Computed values

Ge3SSeTe [Cm, #8], neutral germanium interstitial, supercell size: 24 atoms | PBEsol | displacement d_max of the most displaced host atom 0.505 Å
CdHg2STe2 [Imm2, #44] | PET-OMat-S (machine-learned potential) | lowest Γ-point phonon frequency excluding acoustic modes (imaginary reported as negative) 15.46 1/cm
Bi6O8ICl [I4/mmm] | HSE06 | atomic volume 19 Å³ per atom
monoclinic Co3Se4 | HSE06 | atomic volume 18 Å³ per atom [experiment: volume = 16.40 Å³/atom (diffraction)]